Calculated properties

When Zr_{Y} in Y₃Al₅O₁₂ garnet (1/12 substitution) is calculated with r²SCAN, the theoretical widest gap in the density of states around E_F is 4.150 eV and the theoretical energy of the lowest unoccupied state relative to the highest occupied state is 0.858 eV. Measurements on undoped Y3Al5O12 (Ia-3d) find an optical gap of 6.9 eV (295 K, host exciton peak).